First-principles data

CeOs4P12 (Im-3) / LAK / C33 348 GPa / C44 131 GPa / C66 131 GPa
zinc-blende CuCl / PBEsol / C33 71.1 GPa / C44 16.3 GPa / C66 16.3 GPa; vs measured: C44 = 14.5 GPa (cubic)
CsCl-type TmZn / HSE06+D3 / C33 112 GPa / C44 66.4 GPa / C66 66.4 GPa; vs measured: C44 = 52.2 GPa (300 K)
ZnAl2O4 spinel / r2SCAN0 / C33 324 GPa / C44 158 GPa / C66 158 GPa; vs measured: C44 = 139 GPa (spinel, single crystal, 298 K, Brillouin scattering)
rock-salt HfC / r²SCAN / C33 520 GPa / C44 188 GPa / C66 188 GPa; vs measured: C44 = 180 GPa (B1 NaCl, 298 K)
B1 PbTe / r2SCAN+D4 / C33 116 GPa / C44 15.4 GPa / C66 15.4 GPa; vs measured: C44 = 13 GPa (rock salt, 300 K)
chalcopyrite CdGeAs2 / HSEsol / C33 90.4 GPa / C44 45.5 GPa / C66 44.2 GPa; vs measured: C33 = 86.6 GPa (single crystal), C44 = 43.2 GPa (single crystal), C66 = 40.8 GPa (tetragonal, single crystal, 298 K)
Sr (Fm-3m) / r²SCAN / C33 14.5 GPa / C44 7.4 GPa / C66 7.4 GPa; vs measured: C44 = 9.9 GPa (from measured phonon spectra)